As measured, AlP (F-43m) has a zone-centre TO phonon of 54.6 meV (300 K). revPBE+D3 predicts that zinc blende aluminum phosphide has a TO phonon wavenumber at the Brillouin zone centre of 453 1/cm.
In experiments on KSb5S8 (Pc), the optical gap is 1.82 eV (crystalline). HISS predicts that KSb5S8 in Pc (on the r2SCAN+rVV10 structure) has a calculated VBM–CBM gap of 2.47 eV.
revPBE predicts that HgSb4S8 in C2/c (remark: it relaxed far from the starting structure; of the electrons alone, at long wavelengths) has a refraction index of 2.26 and a birefringence of 0.899.
r2SCAN0 predicts that Ca2AlNbO6 in P2_1/c has an electronic part of the relative permittivity (εel) of 3.82.
When NiSi (Pnma) is measured, the formation enthalpy is -89.6 kJ/mol (298 K). rev-vdW-DF2 gives MnP-type nickel monosilicide in Pnma a formation energy per atom of -0.50 eV per atom.
In experiments on CeS (Fm-3m), the bulk modulus is 82 GPa. revPBE predicts that CeS in Fm-3m has an incompressibility of 70 GPa.
Experimentally, NiO (Fm-3m) has a zone-centre TO phonon of 401 cm⁻¹ (NaCl type). r2SCAN+U predicts that nickel oxide in Fm-3m has a TO phonon wavenumber at the Brillouin zone centre of 390 1/cm.
Experimentally, CaZrO3 (Pnma) has a Young's modulus of 180 GPa (ceramic). vdW-DF3-opt2 gives orthorhombic calcium zirconate in Pnma an isotropic modulus of rigidity of 89.9 GPa, a polycrystalline elastic modulus E of 227 GPa, an effective isotropic Poisson ratio of 0.261, an elastic stiffness coefficient c11 of 303 GPa, an elastic stiffness coefficient c12 of 88.3 GPa and an elastic stiffness coefficient c13 of 116 GPa.